crystal  symmetry  system  experiment  method  result
Ba(IO₃)₂·H₂O  C2/c  -  volume 14.91 Å³/atom (diffraction)  HSE06+D3  V/N 14 Å^3/atom
Nb₄Ba₅O₁₅  P3̄m1  on the r2SCAN structure  smallest direct gap 3.9 eV (powder, diffuse reflectance)  DD-r2SCANH with spin-orbit coupling  computed smallest valence-to-conduction band separation at the same k-point 4.92 eV
TiNiSb  F-43m  -  volume 16.87 Å³/atom (diffraction)  HSEsol  V/N 17 Å^3/atom
V₄AlS₈  F4̄3m  -  -  vdW-DF-cx  formation energy from the elements -1.1 eV/atom